Simulation summary

With r²SCAN, we obtain for KB2NbO6 in R-3 a formation energy of -2.68 eV/atom.
With r²SCAN+rVV10, we obtain for MnAuF₆ in R3̄, No. 148 (remark: doubtful: it includes the strain energy of another functional's geometry) a formation energy of -2.00 eV/atom.
Calculations on BP in P6₃/mmc, No. 194 with MS2 yield a formation energy of 0.89 eV/atom. Experiment gives BP (phase not stated) a formation enthalpy of -27.6 kcal/mol (298 K, crystalline, fluorine bomb calorimetry).
With PET-OMAD-S (machine-learned potential), we obtain for ZrTaTiSi6 in P2 a formation energy of -0.61 eV/atom.
With GGA-PBEsol, we obtain for C₇Si in R3m, No. 160 a formation energy of 0.34 eV/atom.
With r²SCAN, we obtain for MgCd3SeTe3 in Pmm2 a formation energy of -0.75 eV/atom.
With GGA-PBEsol, we obtain for SrZnSi in P6₃/mmc, No. 194 a formation energy of -0.46 eV/atom.
With HSE, we obtain for Sr₃Al in P4/mmm, No. 123 (remark: doubtful: it includes the strain energy of another functional's geometry) a formation energy of -0.05 eV/atom.
With BLYP, we obtain for ScRu₂RhB₂ in Cmmm, No. 65 a formation energy of -0.49 eV/atom.
Calculations on MgLa2ZrO6 in R3 with mBEEF yield a formation energy of -3.63 eV/atom.
Calculations on SrSi₂ in P6₃mc, No. 186 with r²SCAN yield a formation energy of -0.40 eV/atom. When SrSi2 (I41/amd) is measured, the formation enthalpy is -120.9 kJ/mol (298 K, Knudsen effusion mass spectrometry and weight loss).
Calculations on Na₂HgSiS₂Se₂ in Fmm2, No. 42 with r²SCAN-L (remark: doubtful: it includes the strain energy of another functional's geometry) yield a formation energy of -0.78 eV/atom.
With PET-OMAD-S (machine-learned potential), we obtain for cubic Ca₂Sn a formation energy of -0.64 eV/atom.
Calculations on ordered GaP₀.₂Sb₀.₈ in Cm, No. 8 with r²SCAN yield a formation energy of -0.26 eV/atom.
Calculations on CdInAsS in R3m, No. 160 with r²SCAN yield a formation energy of -0.58 eV/atom.
Calculations on Cd2SnS2Se in P3m1 with PET-OMat-S (machine-learned potential) yield a formation energy of -0.46 eV/atom.
Calculations on Ti₆AlSiC₄ in P6̄m2, No. 187 with HSE yield a formation energy of -0.96 eV/atom.
With optB88-vdW, we obtain for Ag₂GaAl₂ in P3̄m1, No. 164 a formation energy of 0.07 eV/atom.
With r²SCAN, we obtain for Cd4HgSe5 in R3m a formation energy of -0.66 eV/atom.
With HSE, we obtain for Cs₂TeI₄ in I4/mmm, No. 139 a formation energy of -1.13 eV/atom.
With r²SCAN, we obtain for Ag₄Pd₄Ge in I4/mmm, No. 139 a formation energy of -0.09 eV/atom.
Calculations on Ti₅Cu in Cmmm, No. 65 with GGA-PBEsol yield a formation energy of 0.02 eV/atom.
Calculations on RbInGeBr₆ in P312, No. 149 with DFT-LDA (remark: doubtful: it includes the strain energy of another functional's geometry) yield a formation energy of -1.21 eV/atom.
Calculations on ZnSn5 in Cmmm with HSE yield a formation energy of 0.18 eV/atom.
Calculations on Cd₆SSeTe₄ in P3m1, No. 156 with rVV10 yield a formation energy of -0.34 eV/atom.
Calculations on Ca2ZnAl3 in R-3m with GGA-PBEsol yield a formation energy of -0.33 eV/atom.
With r²SCAN+SOC, we obtain for Au₃ZnGa₂ in P4/mmm, No. 123 (remark: doubtful: it includes the strain energy of another functional's geometry) a formation energy of -0.09 eV/atom.
With PET-MAD-S 1.6 (machine-learned potential), we obtain for ordered Mo₂BSn₀.₅Ge₀.₅ in P6̄m2, No. 187 a formation energy of -0.22 eV/atom.
Calculations on Cu2PbS2Se in Imm2 with GGA-PBEsol yield a formation energy of -0.24 eV/atom.
With rVV10, we obtain for As4Te5 in P21/m a formation energy of 0.09 eV/atom.
With r²SCAN, we obtain for Fe₅As in Cmmm, No. 65 (remark: doubtful: it relaxed to a cell whose proportions differ from the given one's by over 8%) a formation energy of -0.01 eV/atom.
With HSE, we obtain for L10 ZnPt in P4/mmm, No. 123 a formation energy of -0.72 eV/atom.